1. 3R-NbS2, ultrathin sheet, number of layers: 5: LDA theoretical Eg 0.00 eV [lab value: bulk NbS2 (P63/mmc): band gap 0 eV (a metal, no gap)]
2. BiSbI6 [P312, trigonal], ultrathin sheet, 1-layer-thick film: PBE0@PBE theoretical Eg 3.61 eV
3. PdAl2, (111)-cut slab, thickness ≈ 14 Å, Cd substituted for the outermost Al: rev-vdW-DF2 theoretical Eg 0.00 eV
4. Cd3SSeTe [Cm, monoclinic]: HSE06@PBE theoretical Eg 1.28 eV
5. ordered Al0.125Ga0.875N [P3m1, trigonal]: HSE06@PBE theoretical Eg 3.22 eV
6. SnSSe [C2/m, monoclinic], ultrathin sheet, 1-layer-thick film: PBE+D3(BJ) theoretical Eg 0.95 eV [lab value: SnSSe (alloy, P-3m1): band gap 1.59 eV (nanostructure, diffuse reflectance)]
7. GeSi2N4 [P21/m, monoclinic], (010)-oriented surface, thickness t = 5.9 Å: PBEsol theoretical Eg 1.60 eV
8. ordered Hf0.5Zr0.5Cl4 [P2, monoclinic]: GLLB-SC theoretical Eg 6.06 eV